{"formula": "V4W3Cr", "sg": "#123", "xc": "HSE06", "DOS near E_F (about ±0.4 eV) [states/eV per atom]": 0.766}
{"formula": "Zn3Ga5", "sg": "#166", "xc": "LDA", "remark": "doubtful", "DOS near E_F (about ±0.4 eV) [states/eV per atom]": 0.385}
{"formula": "Zr2Sn", "sg": "#194", "case": "point defect Mo_Zr (11-fold site), 1 out of 24", "xc": "HSE06", "DOS near E_F (about ±0.4 eV) [states/eV per atom]": 0.479}
{"formula": "Mn2AuS4", "sg": "#227", "case": "point defect Bi_Au, 1 out of 4", "xc": "HISS", "DOS near E_F (about ±0.4 eV) [states/eV per atom]": 0.308, "spin polarization near the Fermi level [%]": 96.96, "total spin magnetic moment of the cell [μ_B]": 30, "largest local magnetic moment (spin contribution) [μ_B]": 4.299}
{"formula": "ScInTe2", "sg": "R3m", "xc": "SG4", "DOS near E_F (about ±0.4 eV) [states/eV per atom]": 0.241}
{"formula": "Mn5FeGe3", "sg": "P63/mcm", "case": "neutral Ge vacancy, 36-atom cell", "xc": "optB86b-vdW", "DOS near E_F (about ±0.4 eV) [states/eV per atom]": 0.948, "spin polarization near the Fermi level [%]": -11.74, "total spin magnetic moment of the cell [μ_B]": 62.47, "largest local magnetic moment (spin contribution) [μ_B]": 3.003}
{"formula": "PtCoNi2Si2", "sg": "P4mm", "xc": "HSE06", "DOS near E_F (about ±0.4 eV) [states/eV per atom]": 0.401}
{"formula": "C40 TaSi2", "sg": "#181", "observed": "shear modulus 151 GPa (295 K, resonant ultrasound spectroscopy), Young's modulus 359 GPa (295 K, resonant ultrasound spectroscopy), C11 375.3 GPa (resonant ultrasound spectroscopy), C12 78.4 GPa (resonant ultrasound spectroscopy), C13 90.1 GPa (resonant ultrasound spectroscopy)", "xc": "r2SCAN", "DOS near E_F (about ±0.4 eV) [states/eV per atom]": 0.277, "Voigt–Reuss–Hill shear modulus [GPa]": 154.5, "isotropic Young's modulus in the Voigt–Reuss–Hill (VRH) scheme [GPa]": 367.3, "second-order elastic constant C11 [GPa]": 379.8, "second-order elastic constant C12 [GPa]": 81.73, "second-order elastic constant C13 [GPa]": 91.37}
{"formula": "CoAg2Al2", "sg": "#160", "xc": "PBEsol", "DOS near E_F (about ±0.4 eV) [states/eV per atom]": 0.621, "spin polarization near the Fermi level [%]": -31.44, "largest local magnetic moment (spin contribution) [μ_B]": 1.011}
{"formula": "Cs2K2NiO4", "sg": "#8", "xc": "optPBE-vdW", "DOS near E_F (about ±0.4 eV) [states/eV per atom]": 0.649, "spin polarization near the Fermi level [%]": -78.07, "largest local magnetic moment (spin contribution) [μ_B]": 0.835}
{"formula": "Ga2Al4N5As", "sg": "#8", "xc": "HSEsol", "DOS near E_F (about ±0.4 eV) [states/eV per atom]": 0.021}
{"formula": "SnMoO4", "sg": "I41md", "xc": "r2SCAN", "remark": "not the ground state", "DOS near E_F (about ±0.4 eV) [states/eV per atom]": 0.157, "spin polarization near the Fermi level [%]": 99.38, "largest local magnetic moment (spin contribution) [μ_B]": 1.317}
{"formula": "NiAl2O4", "sg": "I41/amd", "case": "B substituting for Ni, 1 in 4", "xc": "r2SCAN", "remark": "doubtful: the cells may be in different spin or electronic states, so their differences needn't come from the stated change", "DOS near E_F (about ±0.4 eV) [states/eV per atom]": 0.213}
{"formula": "RhCo6Pt", "sg": "#123", "xc": "r2SCAN", "DOS near E_F (about ±0.4 eV) [states/eV per atom]": 0.766, "spin polarization near the Fermi level [%]": -66.61, "largest local magnetic moment (spin contribution) [μ_B]": 2.111}
{"formula": "hexagonal close-packed Al", "case": "point defect Li_Al, 4.17% Li-doped", "xc": "r2SCAN", "DOS near E_F (about ±0.4 eV) [states/eV per atom]": 0.392}
{"formula": "Sc6RuTe2", "sg": "#157", "case": "point defect Mo_Sc (11-fold site), 1 out of 18", "xc": "PBEsol", "DOS near E_F (about ±0.4 eV) [states/eV per atom]": 0.852}
{"formula": "TaPt3S4Se4", "sg": "#156", "xc": "HSE06+D3(BJ)", "DOS near E_F (about ±0.4 eV) [states/eV per atom]": 0.159}
{"formula": "RhBiS2", "sg": "R-3m", "case": "neutral Bi-on-S antisite, 28-atom cell", "xc": "PBEsol", "remark": "doubtful", "DOS near E_F (about ±0.4 eV) [states/eV per atom]": 0.328}
{"formula": "Cu2MnGaSe4", "sg": "#121", "xc": "LDA", "DOS near E_F (about ±0.4 eV) [states/eV per atom]": 0.372, "spin polarization near the Fermi level [%]": 62.05, "largest local magnetic moment (spin contribution) [μ_B]": 3.793}
{"formula": "Ti2Cr2CN3", "sg": "#166", "xc": "PBEsol", "DOS near E_F (about ±0.4 eV) [states/eV per atom]": 0.689, "spin polarization near the Fermi level [%]": 36.56, "largest local magnetic moment (spin contribution) [μ_B]": 1.403}
{"formula": "Ta3In", "sg": "#123", "xc": "SG4", "DOS near E_F (about ±0.4 eV) [states/eV per atom]": 0.574}
{"formula": "V4AlSe8", "sg": "#216", "xc": "HSE06", "DOS near E_F (about ±0.4 eV) [states/eV per atom]": 0.220, "spin polarization near the Fermi level [%]": 60.12, "largest local magnetic moment (spin contribution) [μ_B]": 1.493}
{"formula": "Cu3AsS4", "sg": "P-43m", "case": "Co substituting for Cu, 1 in 12", "xc": "r2SCAN", "DOS near E_F (about ±0.4 eV) [states/eV per atom]": 0.312, "spin polarization near the Fermi level [%]": -2.17, "largest local magnetic moment (spin contribution) [μ_B]": 2.187}
{"formula": "Ca2RhNiGe2", "sg": "#115", "case": "point defect Fe_Rh, 1 out of 4", "xc": "PBEsol", "DOS near E_F (about ±0.4 eV) [states/eV per atom]": 0.724, "spin polarization near the Fermi level [%]": 4.26, "total spin magnetic moment of the cell [μ_B]": 1.875, "largest local magnetic moment (spin contribution) [μ_B]": 1.648}